- Ba3SrO4 (Cmmm), (130) surface, ending in half a plane of BaSr over O, from the bulk band edges: DFT-r2SCAN ionization potential 2.49 eV
- La2O2(CN2) (lanthanum dioxymonocyanamide) (P-3m1), (0001) surface, terminated by O over La, from the bulk band edges: DFT-HSE06 ionization potential 6.03 eV
- C13H13AgN4O3S (P-1), (-111) surface, terminated by H (out of C2H) over O (out of OH), half a layer of C2H2, H (out of OH), 2 C (out of C2H) and H, from the bulk band edges: r²SCAN+rVV10 ionization potential 5.32 eV
- Rb2VO(P2O7) (P212121), (011) surface, ending in O (out of 3 O) over 2 O (out of 3 O) and RbO, from the bulk band edges: r²SCAN+U ionization potential 5.82 eV
- Sr2CaO3 (P-3m1), (10-11) surface, ending in half a plane of Sr over O and Sr, from the bulk band edges: DFT-HSE06 ionization potential 4.05 eV
- ordered AgGaTe1.5S0.5 (C2), (110) surface, terminated by Ag over Te, from the bulk band edges: DFT-HSE06 ionization potential 5.32 eV
- In2Se3 (indium(III) selenide) (Cc), (010) surface, terminated by In over Se, from the bulk band edges: DFT-HSE06 ionization potential 6.70 eV
- Ca4PNSe (Cmcm), (010) surface, terminated by Ca over Ca and PSe, from the bulk band edges: DFT-HSE06 ionization potential 3.54 eV
- K2NaMnO4 (Fddd), (101) surface, ending in K over Na, from the bulk band edges: r²SCAN+U ionization potential 2.92 eV
- ordered Cd0.5Zn0.5S (I-42d), (110) surface, terminated by S over CdZn, from the bulk band edges: DFT-HSE06 ionization potential 6.70 eV
- Ba2ZrF8 (Pnma), (001) surface, ending in 2 F over F, from the bulk band edges: DFT-HSE06 ionization potential 10.10 eV
- YWN3 (P21/m), (10-1) surface, terminated by N over Y, from the bulk band edges: DFT-HSE06 ionization potential 5.27 eV
- Zr(C2O4)(OH)2 (C2/c), (10-1) surface, ending in O over H, from the bulk band edges: DFT-HSE06 ionization potential 8.16 eV
- cubic ceria, (331) surface, terminated by O over Ce, from the bulk band edges: DFT-HSE06 ionization potential 6.57 eV; vs experiment: CeO2 (Fm-3m): ionisation energy = 7.55 eV (film, (111) face, photoelectron spectroscopy)
- scheelite-type SrZnF4, (112) surface, terminated by F over 2 F, from the bulk band edges: DFT-r2SCAN ionization potential 8.93 eV
- NaMo6Cl13 (P-1), (001) surface, terminated by Cl over Na, from the bulk band edges: DFT-HSE06 ionization potential 6.64 eV
- scheelite lutetium orthovanadate, (101) surface, terminated by Lu over O, from the bulk band edges: DFT-r2SCAN ionization potential 6.32 eV
- BaAl2O4 (barium aluminate) (P212121), (010) surface, terminated by 2 Al over 2 O, from the bulk band edges: DFT-r2SCAN ionization potential 6.61 eV
- AgSnF5 (C2/c), (100) surface, terminated by F over F and AgSnF, from the bulk band edges: DFT-HSE06 ionization potential 8.91 eV
- La15GdO24 (C2), (110) surface, terminated by La3O4 over LaO2, from the bulk band edges: DFT-HSE06 ionization potential 5.08 eV
- InSb3S6 (P21/m), (001) surface, terminated by S over Sb and S, from the bulk band edges: r²SCAN+rVV10 ionization potential 5.81 eV
- RbYS2 (R-3m), (10-14) surface, terminated by S over RbY, from the bulk band edges: DFT-HSE06 ionization potential 5.26 eV
- CrOBr (chromium oxybromide) (Pmmn), (001) surface, terminated by Br over Cr, from the bulk band edges: r²SCAN+U+rVV10 ionization potential 6.23 eV
- CaCu2O4 (I41/a), (110) surface, terminated by half a layer of Ca over O, from the bulk band edges: DFT-r2SCAN ionization potential 5.90 eV
- Ba3Cr2MoO9 (P63/mmc), (10-10) surface, ending in 2 O over Ba2Cr2O2, from the bulk band edges: r²SCAN+U ionization potential 4.29 eV
- Al2HfO5 (Cmcm), (010) surface, terminated by 2 O over 2 Al, from the bulk band edges: DFT-r2SCAN ionization potential 8.60 eV
- Cd3Te2Se (Cc), (010) surface, ending in Cd over Te, from the bulk band edges: DFT-HSE06 ionization potential 5.86 eV
- C12H12Br2N2Zn (P-1), (10-1) surface, terminated by Br (out of H2Br2) over H (out of CH), H, ZnBr (out of ZnCBr), C (out of C2H), half a layer of C2H2, N, CH (out of C2H), N, C (out of ZnCBr), C (out of CH), CH3, CH, C, C2H, CH2, C, H2Br (out of H2Br2) and C, from the bulk band edges: r²SCAN+rVV10 ionization potential 8.27 eV
- α-Sr2CrO4, (001) surface, terminated by O over Sr, from the bulk band edges: r²SCAN+U ionization potential 3.22 eV
- BaSiN2 (Cmce), (041) surface, terminated by Ba over N and SiN, from the bulk band edges: DFT-HSE06 ionization potential 2.83 eV
- manganese metasilicate clinopyroxene, (100) surface, terminated by half a layer of Mn over 2 O, O and Si, from the bulk band edges: DFT-HSE06 ionization potential 4.71 eV
- BaFe2(P2O7)F2 (Pmmn), (021) surface, terminated by O (out of OF) over 2 O, F (out of OF) and P, from the bulk band edges: r²SCAN+U ionization potential 6.70 eV